DFT results

La2YLuO6 (P3m1) / B3LYP / calculated minimum vertical band gap: 6.189 eV
SrCaSn$_2$O$_6$ (Fm-3m) / HSE03 / calculated minimum vertical band gap: 2.951 eV
InS, sheet, on the lattice of InSe / PBE+SOC / calculated minimum vertical band gap: 1.440 eV
Sn$_2$Ge$_2$SSe$_3$ (Pm), uniaxial strain ∥ [100]: +2.4% / PBEsol0 / calculated minimum vertical band gap: 2.012 eV
hydrogen chloride (HCl) (I4mm), P = 2 GPa / GW (G₀W₀@LDA) / calculated minimum vertical band gap: 8.297 eV
Pb$_2$SnSe$_3$ (P-3m1), P = 2 GPa / hybrid DFT (HSE06) / calculated minimum vertical band gap: 0.379 eV [expt.: Pb2SnSe3 (alloy, Fm-3m): band gap 0.1 eV (film, doped, 2 K, infrared Landau-level magneto-spectroscopy)]
PZO (PbZrO$_3$) (Pnma) / HSE06@PBE / calculated minimum vertical band gap: 3.801 eV
Ruddlesden-Popper barium orthostannate (I4/mmm), biaxial ε$_∥$ = +3%, (001) plane / HSE06@PBE / calculated minimum vertical band gap: 4.468 eV
Zr$_2$TiSe$_6$, 2D slab / hybrid DFT (HSE06) (remark: doubtful: the step to a band edge, which was taken from another method's bands, may not hold here) / calculated minimum vertical band gap: 1.227 eV
rhombohedral sodium niobate (R3c), biaxial ε$_∥$ = +2.4%, (0001) plane / WC / calculated minimum vertical band gap: 2.227 eV [expt.: unstrained NaNbO3 (Pbcm): smallest direct gap 4.45 eV (295 K, spectroscopic ellipsometry)]
HZO (HfZrO$_4$) (P-4m2), uniaxial strain ∥ [001]: -0.5% / AM05 / calculated minimum vertical band gap: 4.303 eV
scandium tantalate (ScTaO$_4$) (P-4m2) / hybrid DFT (HSE06) / calculated minimum vertical band gap: 4.535 eV